Computed values

At the r2SCAN+rVV10 level, NbVMoO8 (Cm) (remark: doubtful: it includes the strain energy of another functional's geometry) shows a formation energy of -2.50 eV/atom.

At the vdW-DF2 level, TaW4Ru (Cmm2) shows a formation energy of 0.01 eV/atom.

According to PET-OMAD-S (machine-learned potential), GaPSSe3 (P1) has a formation energy of -0.30 eV/atom.

According to PET-OMAD-S (machine-learned potential), Al3InAs2Sb2 (Pm) has a formation energy of -0.22 eV/atom.

At the DFT (PBEsol) level, RuWTi2 (Fm-3m) shows a formation energy of -0.29 eV/atom.

At the PET-OMat-S (machine-learned potential) level, Cu2Ni2AgAuIn4 (Cm) shows a formation energy of -0.09 eV/atom.

According to SOGGA11, MoV2TaC4 (R3m) has a formation energy of -0.58 eV/atom.

At the HSE06 hybrid DFT level, In2GaNaCl6 (R-3) shows a formation energy of -1.18 eV/atom.

At the optB88-vdW level, ZrInAgSe3 (P2_1/m) (remark: doubtful: it includes the strain energy of another functional's geometry) shows a formation energy of -0.81 eV/atom.

According to mBEEF, AgReO4 (I-4) has a formation energy of -1.34 eV/atom. As measured, AgReO4 (I41/a) has a formation enthalpy of -736.38 kJ/mol, or -1.272 eV/atom.

According to DFT (PBEsol), PbNi2O4 (Fd-3m) (remark: doubtful) has a formation energy of -0.83 eV/atom.

According to DFT (PBEsol), ZrTaFe2 (P4/mmm) has a formation energy of -0.21 eV/atom.

At the BEEF-vdW level, CrN2 (P-6m2) shows a formation energy of -0.21 eV/atom.

At the HSE06 hybrid DFT level, RuTi (Pnma) shows a formation energy of -0.56 eV/atom. As measured, RuTi (Pm-3m) has a formation enthalpy of -154 kJ/mol (calorimetry).

According to AM05, Lu4SnC2Bi (P-6m2) has a formation energy of -0.62 eV/atom.

According to HSE06+D3(BJ), ZrTi2S3Se3 (P3m1) has a formation energy of -1.48 eV/atom.

At the LAK level, Ga2SbS4 (I4/m) (remark: doubtful: it includes the strain energy of another functional's geometry) shows a formation energy of -0.58 eV/atom.

According to r2SCAN meta-GGA, Sn2V6O (P-3m1) has a formation energy of -0.56 eV/atom.

At the DFT (PBEsol) level, chalcopyrite ZnSnAs2 (I-42d) shows a formation energy of -0.15 eV/atom. In the lab, it shows a formation enthalpy of -58.6 kJ/mol.

At the optB86b-vdW level, NiZnP (P4/nmm) shows a formation energy of -0.32 eV/atom.

At the rVV10+SOC level, TlMgSbCl6 (P312) (remark: doubtful: it relaxed to a cell whose proportions differ from the given one's by over 8%) shows a formation energy of -1.40 eV/atom.

At the vdW-DF3-opt1 level, LiPF6 (Fm-3m) shows a formation energy of -2.89 eV/atom. Experimentally, LiPF6 (R-3) has a formation enthalpy of -2.975 eV/atom (298.15 K).

At the PET-MAD-S 1.6 (machine-learned potential) level, TiSrBr6 (R-3m) shows a formation energy of -1.81 eV/atom.

At the r2SCAN meta-GGA level, Sr2Lu2AgAuS6 (Amm2) shows a formation energy of -1.79 eV/atom.